Calculated properties

## Pt4TiSi3 (space group Pm), -2.4% biaxial strain in the (010) plane, other dimensions held
DFT-PBE results
calculated band gap: 0.00 eV

## CaFeSi2O6 (space group C2/c)
DFT-r2SCAN results
volume: 11.2 Å³/atom
expt.: volume 11.27 Å³/atom (297 K, diffraction)

## orthorhombic ordered TiSi$_{0.5}$Ge$_{0.5}$ (space group Pmmm), under biaxial strain of +3% in the (001) plane, other dimensions fixed
DFT (LDA) results
density of states within about 0.2 eV of the Fermi level: 0.585 states/eV per atom
mean in-plane stress, positive in tension: 9.310 GPa

## monoclinic Cu$_2$In$_2$S$_3$Se (space group C2), uniaxial strain ∥ [010]: +0.5%
PET-OMAD-S+D3(BJ) (machine-learned potential) results
lowest optical phonon at the zone centre (negative if imaginary): 57.41 cm⁻¹

## monoclinic NbTi$_3$Si$_4$ (space group Pm)
DFT-PBE results
volume: 15.1 Å³/atom

## NbWReS$_6$, free-standing 2D crystal, +1.2% in-plane biaxial strain
DFT-PBE results
electron effective mass: 1.17 m_e

## monoclinic CuInCl$_4$ (space group P2/m)
DFT-r2SCAN results
remark: doubtful: it includes the strain energy of another functional's geometry
formation energy: -1.06 eV/atom

## cubic RhAgCd$_2$ (space group Fm-3m)
PET-OMat-S (machine-learned potential) results
volume: 18.0 Å³/atom

## In3GaS4 (space group P3m1), on the lattice of In3GaSe4
PBE+D3(BJ) results
mean distance to the nearest neighbour: 2.537 Å
mean distance from the S site to its 3 nearest neighbours: 2.537 Å

## W2MoVS8 (space group Pmm2), +2% uniaxial strain along [001]
PBE+D3(BJ) results
volume: 17.3 Å³/atom

## hexagonal ZrOs$_2$ (space group P6$_3$/mmc), at 4.5 gigapascals
DFT-PBE results
volume: 16.7 Å³/atom
expt.: ZrOs2 (P63/mmc) at ambient pressure: volume 16.57 Å³/atom (diffraction)

## orthorhombic YScAl$_2$N$_4$ (space group Pmm2), biaxially strained by -1% in the (001) plane
SevenNet-l3i5 (machine-learned potential) results
energy relative to the unstrained cell: 2.743 meV/atom
mean in-plane stress, positive in tension: -4.066 GPa

## thortveitite-type indium digermanate (space group C2/m), uniaxial strain ∥ [001]: +1%
r2SCAN+rVV10 results
remark: without LO-TO splitting
highest zone-center phonon: 1021 cm-1

## tetragonal ordered FeS$_{0.25}$Te$_{0.75}$ (space group I4mm)
DFT (LDA) results
magnetic moment: 0.88 μB/atom

## tetragonal SrCaPBr (space group P4/mmm)
DFT-HSE06 results
calculated band gap: 0.55 eV

## monoclinic NaMnO$_2$ (sodium manganese(III) oxide) (space group P2/c), under biaxial strain of -2.4% in the (010) plane, other dimensions fixed
DFT-PBEsol results
largest spin moment on one atom: 3.391 μB
energy relative to the unstrained cell: 11.10 meV/atom
mean in-plane stress, positive in tension: -6.933 GPa
expt.: unstrained NaMnO2 (C2/m): ordered moment 2.92 μB (for Mn, neutron powder diffraction)